{"formula": "monoclinic CoBr₂·2H₂O", "sg": "C2/m", "xc": "HSE06 hybrid DFT", "max. abs. magnetic moment per Co atom (within atomic spheres) [μB]": 2.57}
{"formula": "orthorhombic MnLaSrO₄", "sg": "Cmcm", "xc": "HSE06 hybrid DFT", "max. abs. magnetic moment per Mn atom (within atomic spheres) [μB]": 3.29, "measured": "MnLaSrO4 (alloy, I4/mmm): ordered moment = 3.06 μB (for Mn, polarized neutron scattering)"}